DFT results

Within r2SCAN+rVV10, K2NaInAs2 in Ibam is found to have a shear modulus of 15 GPa and a Young's modulus of 37 GPa.

Ruddlesden–Popper Sr3Ru2O7 in #139 was studied in r2SCAN meta-GGA, where its shear modulus equals 81 GPa and its Young's modulus equals 206 GPa.

rock-salt LiCl in #225 was studied in r2SCAN meta-GGA, where its shear modulus equals 24 GPa and its Young's modulus equals 58 GPa. As measured, LiCl (Fm-3m) has a shear modulus of 19.23 GPa (rock salt, 295 K, Hill average of single-crystal constants, ultrasonic pulse) and a Young's modulus of 47.97 GPa (NaCl structure, polycrystal, 298 K, Voigt-Reuss-Hill average of single-crystal constants, from single-crystal elastic constants).

Within r2SCAN meta-GGA, KCa(CO3)F in P-6m2 is found to have a shear modulus of 31 GPa and a Young's modulus of 80 GPa.

Within r2SCAN meta-GGA, tetragonal Rh2FeGe in #139 is found to have a shear modulus of 82 GPa and a Young's modulus of 218 GPa.

Ta4AlC3 in P63/mmc was studied in GGA-PBEsol, where its shear modulus equals 159 GPa and its Young's modulus equals 394 GPa. When it is measured, the shear modulus is 132 GPa and the Young's modulus is 324 GPa (β, 413 MAX phase).

hexagonal YNi4B in #191 was studied in r2SCAN meta-GGA, where its shear modulus equals 84 GPa and its Young's modulus equals 216 GPa.

Within r2SCAN+rVV10, orthorhombic LiMgSbO4 in #74 is found to have a shear modulus of 66 GPa and a Young's modulus of 164 GPa.